We ran PBE on KEuAu2As2 [P-3m1] (remark: doubtful) and found that its density of states N(E) averaged over approximately E$_{F}$ ± 0.2 eV is 0.494 states/eV per atom and its DOS spin polarization near E$_{F}$ is 52.33 %.
We ran PBE on A15 Nb$_{3}$Sb (uniaxially strained by +0.8% along [001]) and found that its strain energy per atom is 0.930 meV atom⁻¹ and its stress along the uniaxial loading direction (positive for tension) is 2.106 GPa.
When NiAs-type MnSe [P6$_{3}$/mmc, #194] is calculated with PBEsol, the highest spin magnetic moment among all atomic sites is 4.052 μ_B.
We ran HSE06 on CoZnO$_{2}$ [P3m1, #156] (P3m1 atomic arrangement with 33% mixed pairs) and found that its highest spin magnetic moment among all atomic sites is 2.671 μ_B.
When Hf$_{2}$GeO$_{6}$ [Immm, #71] is calculated with r²SCAN (remark: doubtful), the directional harmonic mean hole mass ⟨1/m$_{h}$*⟩⁻¹ is 1.000 m_0.
When PbNb$_{2}$O$_{6}$ [R3, #146] (biaxial ε$_{∥}$ = -0.5%, (0001) plane) is calculated with PET-OMAD-S (machine-learned potential) (remark: doubtful), the strain energy per atom is 0.427 meV atom⁻¹ and the average in-plane stress (tensile positive) is -1.055 GPa.
We ran MACE-MPA-0 (machine-learned potential) on Bi$_{4}$PO$_{4}$Br [C2/m, #12] and found that its formation enthalpy is -0.99 eV/atom.
When GeBi$_{2}$Sb$_{2}$Se$_{7}$ [P3m1, #156] is calculated with HSE06@PBE (remark: doubtful: the step to a band edge, which was taken from another method's bands, may not hold here), the computed electronic band gap is 0.34 eV.
We ran PBEsol on Zr$_{3}$GeO$_{8}$ [I-42m, #121] and found that its average volume per atom is 10.9 Å³/atom. Measurements on Zr3GeO8 (I-42m) find a volume of 10.91 Å³/atom (diffraction).
When PtTe [Fm-3m, #225] is calculated with optB86b-vdW (remark: doubtful: it includes the strain energy of another functional's geometry), the energy relative to the R-3m phase is 147.0 meV atom⁻¹.
When C15 ZrV$_{2}$ is calculated with PET-OMAD-S (machine-learned potential), the average volume per atom is 15.9 Å³/atom. As measured, ZrV2 (Fd-3m) has a volume of 17.23 Å³/atom (diffraction).
We ran PBE+D3(BJ) on GaAl$_{4}$P$_{5}$ [Imm2, #44] (under uniaxial strain of +1% in the [010] direction, other dimensions fixed) and found that its directional harmonic mean hole mass ⟨1/m$_{h}$*⟩⁻¹ is 0.321 m_0.
We ran HSE06@PBE on MgZrO$_{3}$ [Cm, #8] and found that its computed electronic band gap is 4.94 eV.
We ran PBE on NbNiAl2 [I-4m2] and found that its a-axis lattice constant is 3.804 Å, its unit cell dimension c is 8.200 Å, its ρ$_{calc}$ is 5.754 g/cm³, its nearest-neighbor distance averaged over all atoms is 2.690 Å, its min. Ni–1NN distance is 2.690 Å and its longest Ni–neighbour distance in the first coordination sphere is 2.796 Å.
When cubic perovskite BaMoO3 [Pm-3m] is calculated with PBE, the ν (Hill average) is 0.282, the longitudinal wave speed c$_{L}$ in a polycrystal is 6.563 km s⁻¹, the polycrystalline shear wave velocity is 3.617 km s⁻¹ and the θ$_{D}$ from the mean sound velocity is 502.0 K.
We ran GFN1-xTB (tight binding) on ZrTi3O8 [P2/m] (+1.5% biaxial strain in the (100) plane) and found that its directional harmonic mean hole mass ⟨1/m$_{h}$*⟩⁻¹ is 0.904 m_0, its strain energy per atom is 3.324 meV atom⁻¹ and its average in-plane stress (tensile positive) is 3.591 GPa.
When Li2TaNbO6 [R-3] (-4.5% biaxial strain in the (0001) plane) is calculated with HSE06@PBE, the computed electronic band gap is 4.82 eV.
When W$_{2}$MoVS$_{8}$ [Pmm2, #25] is calculated with PBE (remark: doubtful: it includes the strain energy of another functional's geometry), the formation enthalpy is -0.83 eV/atom.
When LiMo$_{2}$O$_{4}$ [Fd-3m, #227] is calculated with PBE (remark: doubtful: it includes the strain energy of another functional's geometry), the formation enthalpy is -1.80 eV/atom.
When KLiNb$_{2}$O$_{6}$ [R3m, #160] (R3m atomic arrangement with 20% mixed pairs) is calculated with r²SCAN, the energy relative to the ordered R3 structure is 357.8 meV atom⁻¹.
When Ir$_{6}$AgNi [P-6m2, #187] is calculated with LDA (VWN), the density of states N(E) averaged over approximately E$_{F}$ ± 0.2 eV is 1.961 states/eV per atom and the highest spin magnetic moment among all atomic sites is 0.002 μ_B.
We ran PBEsol on Na$_{6}$S$_{5}$O [P3, #143] (uniaxially strained by +1% along [1-100]) and found that its a-axis lattice constant is 7.539 Å, its unit cell dimension c is 5.299 Å, its ρ$_{calc}$ is 2.015 g/cm³, its nearest-neighbor distance averaged over all atoms is 2.267 Å, its min. O–1NN distance is 1.718 Å and its longest O–neighbour distance in the first coordination sphere is 1.718 Å.
We ran CHGNet 0.3.0 (machine-learned potential) on Pb2TiMoO6 [I4/m] and found that its elastic modulus C$_{11}$ is 185.5 GPa, its elastic modulus C$_{12}$ is 107.9 GPa, its elastic modulus C$_{13}$ is 115.3 GPa, its elastic modulus C$_{33}$ is 234.2 GPa and its elastic modulus C$_{44}$ is -31.23 GPa.
When Ag$_{5}$Cl$_{4}$Br [C2/m, #12] is calculated with PBEsol, the formation enthalpy is -0.41 eV/atom.